Relaxed structures from a DFT study of interstitial Pt in Ta3N5 (Cmcm)

They can include metastable forms and reference structures, such as a clean host or a free molecule. Learned potentials proposed many of the starting structures, and made any amorphous part.

A periodic cell (N50PtTa30, charge +3, atomic moments summing to 0.8 μB), relaxed in r2SCAN with forces of up to 0.24 eV/Å left:
81
Lattice="0 -10.2616 0 0 0 10.2984 -9.6807 -5.1308 0" pbc="T T T"
Ta -2.026 -6.559 0.449
Ta -7.698 -11.593 0.599
Ta -3.881 -11.62 0.6
Ta -9.664 -6.515 0.591
Ta -5.823 -6.472 0.586
N -5.799 -12.22 0.736
N -7.744 -7.086 0.724
N -1.937 -1.972 0.726
N -3.89 -7.069 0.756
N -0.008 -6.928 0.888
N -9.648 -14.898 1.149
N -3.891 -9.763 1.187
N -7.727 -9.743 1.207
N -5.801 -4.63 1.198
N -1.793 -4.617 1.213
Ta -9.595 -13.488 2.553
N -7.709 -12.741 2.555
Ta -3.908 -8.261 2.552
Ta -7.725 -8.207 2.553
N -1.926 -7.735 2.55
N -9.673 -7.466 2.555
N -5.818 -7.548 2.552
Pt -0.633 -5.679 2.551
Ta -5.801 -3.121 2.554
Ta -1.943 -2.985 2.558
N -3.868 -2.367 2.554
N -3.892 -9.763 3.92
N -7.703 -9.742 3.9
N -5.79 -4.63 3.91
N -1.802 -4.616 3.885
N -9.658 -14.895 3.96
N -0.011 -6.929 4.215
N -3.889 -7.072 4.346
N -5.801 -12.221 4.371
N -7.742 -7.085 4.378
N -1.937 -1.969 4.379
Ta -7.7 -11.59 4.509
Ta -3.884 -11.619 4.511
Ta -9.66 -6.514 4.516
Ta -5.821 -6.471 4.521
Ta -2.023 -6.547 4.653
Ta -5.822 -3.742 5.746
Ta -9.664 -14.069 5.799
Ta -7.722 -8.869 5.756
Ta -3.891 -8.906 5.762
Ta -1.937 -3.709 5.787
N -7.77 -13.383 5.867
N -9.667 -8.253 5.886
N -5.793 -8.277 5.892
N -1.914 -8.247 5.865
N -3.871 -3.148 5.885
N -7.748 -10.723 6.348
N -3.852 -10.737 6.366
N -9.664 -5.605 6.387
N -5.828 -5.593 6.354
N -2.016 -5.579 6.374
N -5.822 -12.943 7.704
Ta -3.893 -12.278 7.704
Ta -7.75 -12.244 7.702
N -7.724 -7.816 7.703
N -3.852 -7.828 7.704
N -0.006 -7.808 7.704
Ta -9.643 -7.163 7.701
Ta -5.783 -7.121 7.702
Ta -1.936 -7.13 7.705
N -1.928 -2.744 7.698
N -3.86 -10.738 9.038
N -5.822 -5.593 9.049
N -2.019 -5.582 9.03
N -0.007 -0.475 9.02
N -7.729 -10.724 9.059
N -7.771 -13.385 9.544
N -9.67 -8.258 9.515
N -5.796 -8.277 9.517
N -1.915 -8.249 9.544
N -3.871 -3.147 9.522
Ta -9.663 -14.069 9.606
Ta -7.728 -8.869 9.646
Ta -3.898 -8.908 9.639
Ta -1.936 -3.712 9.635
Ta -5.822 -3.741 9.659

A periodic cell (N50PtTa30, charge +2), relaxed in r2SCAN with forces of up to 0.11 eV/Å left:
81
Lattice="0 -10.2616 0 0 0 10.2984 -9.6807 -5.1308 0" pbc="T T T"
Ta -7.722 -11.653 0.62
Ta -3.905 -11.656 0.609
Ta -5.814 -6.465 0.593
Ta -1.92 -6.487 0.608
Ta -0.031 -1.355 0.616
N -5.816 -12.292 0.696
N -7.761 -7.092 0.748
N -3.878 -7.098 0.743
N -9.675 -12.204 0.769
N -1.963 -1.952 0.766
N -0.026 -9.765 1.22
N -5.822 -4.627 1.2
N -1.935 -4.638 1.22
N -7.499 -9.768 1.276
N -4.141 -9.774 1.275
N -7.739 -12.704 2.572
Pt -5.824 -10.017 2.57
Ta -0.014 -8.236 2.571
Ta -7.739 -8.072 2.573
Ta -3.908 -8.082 2.573
N -1.946 -7.566 2.572
N -5.82 -7.245 2.574
Ta -5.821 -3.167 2.573
Ta -1.957 -3.11 2.571
N -3.9 -2.448 2.573
N -0.018 -2.415 2.572
N -7.487 -9.765 3.876
N -4.144 -9.77 3.872
N -0.02 -9.765 3.927
N -5.811 -4.628 3.946
N -1.93 -4.637 3.927
N -5.819 -12.292 4.447
N -9.676 -12.206 4.374
N -7.763 -7.092 4.395
N -3.878 -7.095 4.401
N -1.964 -1.95 4.376
Ta -7.726 -11.653 4.528
Ta -3.908 -11.655 4.532
Ta -1.923 -6.485 4.538
Ta -0.034 -1.354 4.534
Ta -5.817 -6.462 4.556
Ta -7.747 -8.865 5.802
Ta -3.896 -8.863 5.798
Ta -0.014 -8.885 5.764
Ta -1.942 -3.754 5.766
Ta -5.821 -3.734 5.808
N -7.763 -13.396 5.921
N -5.817 -8.261 5.921
N -1.952 -8.286 5.899
N 0 -3.15 5.892
N -3.869 -3.137 5.923
N -7.829 -10.722 6.345
N -3.818 -10.723 6.346
N -5.83 -5.588 6.399
N -1.95 -5.606 6.375
N -0.005 -0.473 6.376
N -5.816 -12.898 7.721
Ta -7.769 -12.245 7.724
Ta -3.848 -12.246 7.721
N -7.749 -7.867 7.723
N -3.884 -7.861 7.724
N -0.019 -7.812 7.722
Ta -5.808 -7.125 7.724
Ta -1.92 -7.134 7.723
N -1.928 -2.682 7.722
Ta -0.017 -1.998 7.724
N -5.812 -5.59 9.045
N -7.819 -10.722 9.098
N -3.813 -10.722 9.095
N -1.946 -5.606 9.069
N 0 -0.474 9.069
N -7.763 -13.397 9.523
N -5.819 -8.264 9.529
N -3.871 -3.139 9.521
Ta -7.749 -8.863 9.639
Ta -3.897 -8.861 9.642
N -1.952 -8.286 9.55
Ta -5.822 -3.736 9.635
N -0.002 -3.153 9.554
Ta -0.016 -8.886 9.678
Ta -1.946 -3.754 9.678

A periodic cell (N100PtTa60, charge +4), relaxed in r2SCAN:
161
Lattice="5.8084 -5.1308 10.2984 5.8084 -5.1308 -10.2984 13.553 5.1308 0" pbc="T T T"
Ta 15.474 -1.384 -9.688
N 13.545 -1.995 -9.548
N 5.784 -4.662 -9.077
Ta 9.672 -3.142 -7.723
Ta 13.536 -3.132 -7.723
N 11.61 -2.44 -7.723
N 15.462 -2.421 -7.723
N 5.785 -4.662 -6.37
N 9.678 -4.684 -6.379
N 13.572 -4.658 -6.37
N 15.486 0.469 -6.366
N 21.279 -1.954 -5.961
N 9.676 -2.017 -5.902
N 13.545 -1.995 -5.899
N 17.402 -1.989 -5.899
Ta 7.741 -1.39 -5.771
Ta 11.614 -1.406 -5.762
Ta 15.474 -1.384 -5.759
Ta 9.68 -6.496 -5.698
Ta 19.311 -1.366 -5.74
Ta 5.807 -3.765 -4.54
Ta 9.678 -3.751 -4.531
Ta 13.555 -3.765 -4.523
Ta 17.421 -3.778 -4.528
Ta 15.496 1.347 -4.537
N 3.868 -3.171 -4.384
N 7.738 -3.175 -4.378
N 11.615 -3.171 -4.378
N 15.489 -3.168 -4.372
N 19.37 -3.175 -4.405
N 13.555 1.979 -4.398
N 9.678 -5.63 -3.923
N 13.564 -5.627 -3.919
N 7.752 -0.506 -3.92
N 11.615 -0.504 -3.912
N 15.489 -0.49 -3.91
N 19.338 -0.491 -3.913
N 11.613 -7.873 -2.598
Ta 9.681 -7.167 -2.551
Ta 13.565 -7.164 -2.575
N 9.677 -2.727 -2.571
N 13.558 -2.72 -2.568
N 17.433 -2.704 -2.571
N 21.298 -2.742 -2.596
Ta 3.871 -2.036 -2.596
Ta 7.757 -2.033 -2.573
Ta 11.626 -2.04 -2.557
Ta 15.484 -2.026 -2.582
Ta 19.361 -2.023 -2.585
N 11.624 2.427 -2.578
N 15.489 2.388 -2.551
Ta 13.551 3.107 -2.564
N 5.804 -2.742 -2.549
N 9.683 -5.635 -1.23
N 13.561 -5.637 -1.229
N 17.424 -5.637 -1.236
N 21.299 -5.621 -1.238
N 3.87 -0.5 -1.225
N 7.757 -0.496 -1.23
N 11.625 -0.5 -1.226
N 15.411 -0.487 -1.198
N 19.45 -0.491 -1.202
N 9.676 -8.302 -0.764
N 13.546 -8.307 -0.769
N 3.871 -3.164 -0.754
N 11.626 -3.185 -0.759
N 19.363 -3.153 -0.752
N 9.68 1.963 -0.776
Ta 5.808 -3.765 -0.665
N 7.739 -3.184 -0.735
N 15.5 -3.157 -0.75
Ta 15.495 1.364 -0.661
N 13.56 1.956 -0.744
Ta 11.615 -8.896 -0.61
Ta 9.688 -3.78 -0.619
Ta 13.552 -3.791 -0.624
Ta 17.428 -3.802 -0.645
Ta 21.303 -3.783 -0.612
Ta 7.745 1.366 -0.626
Ta 11.611 1.353 -0.621
Ta 9.686 -6.514 0.625
Ta 13.55 -6.521 0.623
Ta 17.423 -6.537 0.613
Ta 3.871 -1.367 0.552
Ta 7.793 -1.36 0.593
Ta 11.629 -1.379 0.614
Ta 15.493 -1.441 0.605
Ta 19.364 -1.439 0.606
Ta 13.502 3.766 0.592
N 11.618 -7.124 0.759
N 15.485 -7.149 0.753
N 5.825 -1.957 0.808
N 9.703 -1.992 0.752
N 13.565 -1.978 0.767
N 17.431 -2.007 0.768
N 21.297 -1.973 0.77
N 11.593 3.141 0.751
N 15.469 3.175 0.81
N 9.704 -4.666 1.221
N 13.56 -4.669 1.22
N 17.424 -4.679 1.207
N 21.292 -4.661 1.218
N 3.869 0.445 1.231
N 7.763 0.473 1.221
N 11.596 0.471 1.221
N 5.568 -4.669 1.276
N 15.728 0.463 1.278
Ta 11.614 -8.258 2.575
N 9.682 -7.572 2.575
N 13.552 -7.577 2.575
Ta 17.43 -3.201 2.574
Ta 9.749 -3.142 2.575
Ta 13.563 -3.149 2.574
Ta 21.306 -3.139 2.574
Ta 5.959 -2.999 2.573
N 3.871 -2.668 2.571
N 15.502 -2.473 2.574
N 19.36 -2.472 2.575
N 7.83 -2.449 2.575
N 11.644 -2.444 2.575
Pt 17.426 0.366 2.578
Ta 11.543 1.991 2.575
Ta 15.338 2.132 2.574
N 13.464 2.685 2.575
N 5.567 -4.668 3.877
N 9.705 -4.666 3.928
N 13.561 -4.669 3.93
N 17.426 -4.678 3.943
N 11.596 0.471 3.929
N 15.73 0.464 3.876
N 5.823 -1.956 4.339
N 11.618 -7.125 4.391
N 9.702 -1.992 4.397
N 13.564 -1.978 4.382
N 17.43 -2.002 4.377
N 21.297 -1.973 4.378
Ta 9.686 -6.514 4.525
Ta 11.627 -1.379 4.536
Ta 15.49 -1.442 4.547
Ta 19.364 -1.441 4.544
Ta 7.79 -1.361 4.557
Ta 5.808 -3.767 5.813
Ta 9.687 -3.781 5.768
Ta 13.551 -3.791 5.773
Ta 17.428 -3.803 5.794
Ta 15.496 1.363 5.81
N 3.872 -3.163 5.904
N 7.738 -3.184 5.884
N 11.626 -3.185 5.909
N 15.5 -3.155 5.898
N 15.41 -0.487 6.349
N 9.681 -5.635 6.38
N 11.624 -0.5 6.376
N 19.45 -0.491 6.354
N 9.676 -2.728 7.721
N 13.558 -2.72 7.718
Ta 11.625 -2.04 7.709
Ta 15.484 -2.026 7.733
N 19.337 -0.491 9.062
N 11.615 -3.173 9.528
Ta 9.677 -3.752 9.681

A periodic cell (N100PtTa60, charge +2), relaxed in r2SCAN with forces of up to 0.10 eV/Å left:
161
Lattice="5.8084 -5.1308 10.2984 5.8084 -5.1308 -10.2984 13.553 5.1308 0" pbc="T T T"
Ta 15.492 -1.361 -9.683
N 13.549 -1.944 -9.538
N 5.82 -4.641 -9.075
Ta 9.683 -3.117 -7.724
Ta 13.547 -3.095 -7.727
N 11.617 -2.39 -7.729
N 15.483 -2.411 -7.727
N 9.689 -4.652 -6.37
N 5.804 -4.634 -6.376
N 13.557 -4.624 -6.374
N 15.496 0.489 -6.377
N 21.321 -1.935 -5.952
N 9.688 -1.98 -5.905
N 13.552 -1.954 -5.909
N 17.422 -1.955 -5.906
Ta 7.744 -1.362 -5.773
Ta 11.625 -1.357 -5.759
Ta 15.488 -1.36 -5.767
Ta 19.347 -1.348 -5.766
Ta 9.682 -6.462 -5.653
Ta 5.815 -3.743 -4.542
Ta 9.687 -3.71 -4.535
Ta 13.562 -3.743 -4.527
Ta 17.433 -3.748 -4.542
Ta 15.491 1.383 -4.542
N 3.876 -3.144 -4.398
N 7.747 -3.145 -4.392
N 11.626 -3.136 -4.388
N 15.496 -3.146 -4.387
N 19.37 -3.134 -4.392
N 13.556 1.987 -4.398
N 9.685 -5.595 -3.908
N 13.556 -5.595 -3.922
N 7.756 -0.472 -3.93
N 11.622 -0.465 -3.926
N 15.488 -0.466 -3.927
N 19.368 -0.462 -3.925
N 11.627 -7.827 -2.569
Ta 13.562 -7.139 -2.577
N 5.818 -2.69 -2.58
N 9.682 -2.689 -2.583
N 13.561 -2.687 -2.57
N 17.432 -2.673 -2.581
N 21.296 -2.697 -2.564
Ta 3.877 -1.997 -2.618
Ta 7.755 -1.993 -2.581
Ta 11.626 -2.002 -2.571
Ta 15.493 -1.989 -2.588
Ta 19.371 -1.99 -2.587
N 11.617 2.431 -2.58
N 15.485 2.436 -2.581
Ta 13.549 3.124 -2.579
Ta 9.69 -7.161 -2.537
N 17.423 -5.597 -1.253
N 9.69 -5.614 -1.225
N 13.565 -5.61 -1.228
N 21.296 -5.611 -1.233
N 3.891 -0.459 -1.238
N 7.729 -0.461 -1.229
N 11.609 -0.473 -1.227
N 15.467 -0.463 -1.232
N 19.394 -0.464 -1.231
N 9.694 -8.3 -0.764
N 13.568 -8.283 -0.761
N 11.612 -3.164 -0.777
N 3.874 -3.11 -0.832
N 7.741 -3.149 -0.768
N 9.675 1.978 -0.764
N 13.557 1.974 -0.764
Ta 17.426 -3.796 -0.703
Ta 5.815 -3.732 -0.667
N 15.497 -3.132 -0.74
N 19.358 -3.134 -0.737
Ta 15.488 1.397 -0.665
Ta 11.637 -8.892 -0.618
Ta 9.68 -3.757 -0.625
Ta 13.539 -3.764 -0.628
Ta 21.313 -3.768 -0.623
Ta 7.74 1.391 -0.62
Ta 11.613 1.38 -0.617
Ta 9.71 -6.489 0.626
Ta 13.563 -6.491 0.62
Ta 17.428 -6.472 0.64
Ta 3.875 -1.353 0.56
Ta 11.59 -1.357 0.613
Ta 15.414 -1.421 0.586
Ta 19.438 -1.42 0.585
Ta 7.739 -1.345 0.61
Ta 13.555 3.773 0.613
N 9.672 -1.966 0.741
N 11.617 3.164 0.746
N 11.632 -7.099 0.759
N 15.499 -7.093 0.766
N 5.808 -1.976 0.771
N 13.509 -1.987 0.751
N 21.344 -1.987 0.756
N 17.427 -1.695 0.828
N 15.494 3.154 0.772
N 9.689 -4.636 1.218
N 13.549 -4.643 1.22
N 17.426 -4.554 1.166
N 21.306 -4.644 1.22
N 3.883 0.476 1.224
N 7.73 0.505 1.223
N 11.603 0.493 1.224
N 5.978 -4.671 1.265
N 15.322 0.458 1.265
Pt 17.427 0.348 1.473
N 3.875 -2.798 2.422
Ta 11.625 -8.238 2.571
N 9.694 -7.551 2.577
N 13.565 -7.558 2.575
Ta 5.89 -3.089 2.619
Ta 9.694 -3.099 2.569
Ta 13.54 -3.119 2.58
Ta 17.424 -3.111 2.626
Ta 21.312 -3.119 2.58
N 7.785 -2.376 2.577
N 11.612 -2.412 2.576
N 15.48 -2.44 2.558
N 19.373 -2.44 2.562
Ta 11.596 2.03 2.567
Ta 15.412 2.042 2.619
N 13.512 2.745 2.579
N 5.889 -4.634 3.947
N 9.679 -4.629 3.914
N 13.553 -4.645 3.919
N 17.421 -4.633 3.917
N 11.619 0.501 3.921
N 15.415 0.496 3.948
N 5.788 -1.934 4.348
N 11.623 -7.086 4.383
N 13.549 -1.969 4.385
N 21.305 -1.964 4.382
N 9.683 -1.949 4.394
N 17.425 -1.946 4.39
Ta 9.686 -6.481 4.512
Ta 11.616 -1.352 4.525
Ta 15.472 -1.361 4.534
Ta 19.378 -1.361 4.529
Ta 7.758 -1.337 4.534
Ta 5.815 -3.762 5.784
Ta 13.556 -3.753 5.762
Ta 9.676 -3.741 5.755
Ta 17.427 -3.744 5.779
Ta 15.489 1.366 5.785
N 3.874 -3.155 5.924
N 11.617 -3.151 5.901
N 7.74 -3.135 5.902
N 15.49 -3.146 5.902
N 9.676 -5.593 6.358
N 11.627 -0.469 6.37
N 15.494 -0.477 6.379
N 19.352 -0.476 6.378
N 9.684 -2.698 7.717
N 13.552 -2.699 7.716
Ta 11.622 -2.019 7.694
Ta 15.488 -2.017 7.723
N 19.375 -0.478 9.07
N 11.619 -3.094 9.549
Ta 9.691 -3.736 9.679

A periodic cell (N100PtTa60), relaxed in r2SCAN with forces of up to 0.14 eV/Å left:
161
Lattice="5.8084 -5.1308 10.2984 5.8084 -5.1308 -10.2984 13.553 5.1308 0" pbc="T T T"
Ta 15.502 -1.378 -9.679
N 13.564 -1.971 -9.539
N 5.832 -4.654 -9.073
Ta 9.682 -3.099 -7.716
Ta 13.556 -3.109 -7.725
N 11.622 -2.423 -7.723
N 15.5 -2.432 -7.726
N 5.812 -4.646 -6.374
N 9.68 -4.609 -6.351
N 13.55 -4.639 -6.373
N 15.495 0.48 -6.378
N 13.559 -1.966 -5.913
N 17.429 -1.97 -5.91
N 21.294 -1.958 -5.873
N 9.683 -1.939 -5.908
Ta 7.745 -1.362 -5.764
Ta 11.619 -1.367 -5.762
Ta 15.492 -1.371 -5.769
Ta 19.359 -1.363 -5.762
Ta 9.68 -6.467 -5.739
Ta 5.812 -3.753 -4.533
Ta 13.556 -3.754 -4.528
Ta 17.432 -3.762 -4.532
Ta 9.681 -3.741 -4.512
Ta 15.488 1.374 -4.536
N 15.494 -3.158 -4.389
N 19.364 -3.161 -4.381
N 3.872 -3.15 -4.411
N 7.743 -3.146 -4.393
N 11.622 -3.145 -4.386
N 13.555 1.979 -4.402
N 9.685 -5.57 -3.875
N 13.56 -5.603 -3.918
N 7.744 -0.472 -3.922
N 11.626 -0.474 -3.921
N 15.49 -0.479 -3.926
N 19.361 -0.475 -3.919
N 11.625 -7.825 -2.568
Ta 9.692 -7.135 -2.563
Ta 13.562 -7.144 -2.574
N 5.811 -2.7 -2.589
N 9.675 -2.678 -2.563
N 13.552 -2.695 -2.572
N 17.427 -2.706 -2.569
N 21.303 -2.692 -2.565
Ta 3.877 -1.994 -2.621
Ta 7.739 -2.01 -2.572
Ta 11.616 -2.01 -2.57
Ta 15.492 -2.013 -2.581
Ta 19.367 -2.012 -2.579
N 11.628 2.422 -2.576
N 15.489 2.426 -2.592
Ta 13.568 3.11 -2.575
N 9.682 -5.609 -1.209
N 13.542 -5.614 -1.226
N 17.437 -5.622 -1.234
N 21.323 -5.624 -1.229
N 7.733 -0.482 -1.221
N 11.62 -0.479 -1.221
N 15.512 -0.492 -1.226
N 19.346 -0.492 -1.223
N 3.876 -0.449 -1.249
N 3.871 -3.073 -0.868
N 9.697 -8.297 -0.761
N 13.559 -8.284 -0.761
N 7.718 -3.165 -0.761
N 11.599 -3.16 -0.764
N 15.476 -3.174 -0.762
N 19.378 -3.176 -0.762
N 9.691 1.965 -0.76
N 13.578 1.962 -0.761
Ta 11.63 -8.899 -0.615
Ta 5.767 -3.765 -0.621
Ta 9.657 -3.756 -0.614
Ta 13.526 -3.769 -0.625
Ta 17.428 -3.777 -0.639
Ta 21.325 -3.777 -0.624
Ta 7.751 1.369 -0.615
Ta 11.636 1.371 -0.616
Ta 15.529 1.363 -0.621
Ta 9.696 -6.494 0.627
Ta 13.558 -6.498 0.622
Ta 17.431 -6.503 0.619
Ta 15.455 -1.451 0.595
Ta 19.396 -1.45 0.594
Ta 7.72 -1.372 0.621
Ta 11.597 -1.367 0.62
Ta 3.871 -1.341 0.61
Ta 13.574 3.752 0.62
N 17.427 -2.022 0.731
N 11.622 -7.104 0.765
N 15.494 -7.078 0.763
N 5.783 -1.994 0.755
N 9.66 -1.963 0.758
N 13.523 -1.985 0.754
N 21.326 -1.992 0.757
N 15.513 3.136 0.756
N 11.636 3.159 0.76
N 17.432 -4.654 1.218
N 21.31 -4.657 1.222
N 9.668 -4.641 1.23
N 13.536 -4.647 1.224
N 3.874 0.507 1.221
N 7.729 0.482 1.228
N 11.621 0.485 1.228
N 5.963 -4.676 1.27
Pt 17.424 0.354 1.343
N 15.332 0.454 1.269
Ta 11.622 -8.245 2.576
N 9.687 -7.566 2.578
N 13.556 -7.555 2.576
Ta 5.761 -3.06 2.614
Ta 9.658 -3.1 2.573
Ta 13.535 -3.115 2.579
Ta 17.422 -3.131 2.58
Ta 21.303 -3.123 2.578
N 7.721 -2.41 2.582
N 11.603 -2.425 2.574
N 15.484 -2.447 2.561
N 19.364 -2.448 2.562
N 3.872 -2.153 2.646
Ta 11.632 2.023 2.573
Ta 15.532 2.069 2.615
N 13.573 2.715 2.583
N 5.772 -4.621 3.939
N 9.673 -4.632 3.91
N 13.544 -4.641 3.923
N 17.432 -4.647 3.922
N 11.624 0.489 3.921
N 15.527 0.508 3.94
N 11.617 -7.093 4.382
N 5.811 -1.955 4.424
N 9.679 -1.957 4.385
N 13.558 -1.957 4.379
N 17.426 -1.963 4.38
N 21.293 -1.958 4.376
Ta 9.679 -6.484 4.511
Ta 7.745 -1.356 4.537
Ta 11.62 -1.362 4.525
Ta 15.494 -1.352 4.529
Ta 19.358 -1.351 4.528
Ta 5.809 -3.752 5.787
Ta 13.56 -3.755 5.766
Ta 17.432 -3.757 5.766
Ta 9.684 -3.74 5.754
Ta 15.498 1.376 5.788
N 7.747 -3.153 5.912
N 11.624 -3.151 5.901
N 15.496 -3.153 5.9
N 3.876 -3.137 5.93
N 9.684 -5.59 6.346
N 11.623 -0.481 6.371
N 15.491 -0.485 6.375
N 19.369 -0.483 6.374
N 9.69 -2.685 7.716
N 13.564 -2.705 7.722
Ta 11.63 -2.022 7.718
Ta 15.503 -2.027 7.723
N 19.379 -0.488 9.074
N 11.627 -3.155 9.535
Ta 9.688 -3.752 9.671

A periodic cell (N100PtTa60, charge +1, atomic moments summing to 0.8 μB), relaxed in r2SCAN with forces of up to 0.22 eV/Å left:
161
Lattice="5.8084 -5.1308 10.2984 5.8084 -5.1308 -10.2984 13.553 5.1308 0" pbc="T T T"
Ta 15.499 -1.373 -9.679
N 13.558 -1.96 -9.536
N 5.826 -4.651 -9.072
Ta 9.683 -3.107 -7.723
Ta 13.553 -3.106 -7.724
N 11.622 -2.409 -7.727
N 15.492 -2.426 -7.724
N 5.807 -4.644 -6.372
N 9.686 -4.64 -6.37
N 13.557 -4.636 -6.371
N 15.497 0.482 -6.373
N 9.686 -1.965 -5.908
N 13.555 -1.965 -5.909
N 17.422 -1.968 -5.906
N 21.293 -1.952 -5.891
Ta 7.748 -1.367 -5.766
Ta 11.62 -1.367 -5.761
Ta 15.488 -1.369 -5.764
Ta 19.347 -1.357 -5.756
Ta 9.683 -6.482 -5.742
Ta 5.813 -3.751 -4.533
Ta 13.557 -3.752 -4.526
Ta 17.43 -3.757 -4.533
Ta 9.684 -3.748 -4.526
Ta 15.492 1.376 -4.534
N 7.748 -3.153 -4.391
N 15.493 -3.154 -4.384
N 19.363 -3.154 -4.38
N 3.876 -3.149 -4.399
N 11.621 -3.149 -4.387
N 13.558 1.979 -4.397
N 9.686 -5.601 -3.911
N 13.567 -5.603 -3.916
N 7.754 -0.477 -3.923
N 11.622 -0.475 -3.923
N 15.489 -0.475 -3.924
N 19.357 -0.472 -3.918
N 11.628 -7.83 -2.571
Ta 9.693 -7.148 -2.566
Ta 13.567 -7.147 -2.573
N 5.814 -2.699 -2.579
N 9.678 -2.694 -2.574
N 13.553 -2.697 -2.569
N 17.428 -2.693 -2.568
N 21.303 -2.699 -2.567
Ta 3.88 -1.997 -2.608
Ta 7.749 -2.008 -2.576
Ta 11.619 -2.012 -2.571
Ta 15.491 -2.007 -2.582
Ta 19.369 -2.007 -2.58
N 11.624 2.425 -2.575
N 15.491 2.428 -2.58
Ta 13.562 3.114 -2.575
N 9.689 -5.615 -1.221
N 13.552 -5.616 -1.225
N 17.434 -5.605 -1.242
N 21.315 -5.621 -1.229
N 3.887 -0.457 -1.236
N 7.733 -0.476 -1.223
N 11.612 -0.48 -1.223
N 15.483 -0.482 -1.229
N 19.377 -0.482 -1.227
N 9.699 -8.3 -0.765
N 13.565 -8.286 -0.76
N 7.733 -3.159 -0.763
N 11.605 -3.164 -0.768
N 3.874 -3.099 -0.829
N 9.685 1.969 -0.76
N 13.566 1.966 -0.762
Ta 17.428 -3.783 -0.655
N 15.485 -3.158 -0.747
N 19.372 -3.159 -0.747
Ta 11.634 -8.898 -0.616
Ta 5.797 -3.756 -0.638
Ta 9.669 -3.762 -0.619
Ta 13.531 -3.77 -0.625
Ta 21.325 -3.775 -0.624
Ta 7.748 1.376 -0.615
Ta 11.625 1.371 -0.616
Ta 15.505 1.373 -0.636
Ta 9.708 -6.496 0.622
Ta 13.563 -6.498 0.622
Ta 17.433 -6.483 0.629
Ta 7.73 -1.363 0.616
Ta 11.591 -1.365 0.617
Ta 15.427 -1.438 0.591
Ta 19.428 -1.437 0.591
Ta 3.875 -1.349 0.599
Ta 13.567 3.759 0.617
N 11.629 -7.106 0.762
N 15.5 -7.085 0.766
N 5.797 -1.99 0.767
N 9.666 -1.968 0.754
N 13.514 -1.989 0.755
N 21.341 -1.993 0.757
N 17.429 -1.886 0.773
N 15.505 3.141 0.768
N 11.628 3.159 0.757
N 21.312 -4.653 1.222
N 9.684 -4.644 1.225
N 13.542 -4.648 1.224
N 17.43 -4.606 1.2
N 3.881 0.492 1.223
N 7.73 0.489 1.228
N 11.609 0.485 1.228
N 5.981 -4.67 1.265
N 15.319 0.46 1.265
Pt 17.427 0.318 1.371
Ta 11.624 -8.246 2.576
N 9.693 -7.562 2.579
N 13.561 -7.559 2.576
Ta 5.833 -3.071 2.629
Ta 9.68 -3.107 2.573
Ta 13.539 -3.121 2.582
Ta 17.425 -3.116 2.607
Ta 21.311 -3.124 2.582
N 3.875 -2.39 2.598
N 7.756 -2.4 2.584
N 11.609 -2.425 2.577
N 15.482 -2.444 2.563
N 19.373 -2.443 2.563
Ta 11.612 2.022 2.573
Ta 15.465 2.059 2.629
N 13.543 2.724 2.584
N 5.814 -4.63 3.939
N 9.682 -4.637 3.916
N 13.551 -4.646 3.925
N 17.428 -4.643 3.922
N 11.621 0.49 3.925
N 15.491 0.5 3.94
N 11.623 -7.095 4.386
N 5.817 -1.95 4.407
N 9.687 -1.961 4.392
N 13.556 -1.965 4.384
N 17.428 -1.959 4.389
N 21.302 -1.963 4.383
Ta 9.686 -6.488 4.517
Ta 11.622 -1.361 4.528
Ta 15.486 -1.359 4.534
Ta 19.371 -1.359 4.532
Ta 7.761 -1.349 4.543
Ta 5.816 -3.756 5.789
Ta 13.561 -3.759 5.767
Ta 17.432 -3.755 5.774
Ta 9.686 -3.747 5.759
Ta 15.494 1.372 5.789
N 3.877 -3.154 5.919
N 7.752 -3.152 5.912
N 11.625 -3.155 5.906
N 15.496 -3.154 5.904
N 9.687 -5.598 6.359
N 11.624 -0.478 6.373
N 15.487 -0.484 6.377
N 19.37 -0.482 6.376
N 9.692 -2.694 7.72
N 13.56 -2.704 7.722
Ta 11.629 -2.02 7.709
Ta 15.498 -2.024 7.724
N 19.379 -0.487 9.074
N 11.626 -3.124 9.545
Ta 9.692 -3.746 9.677
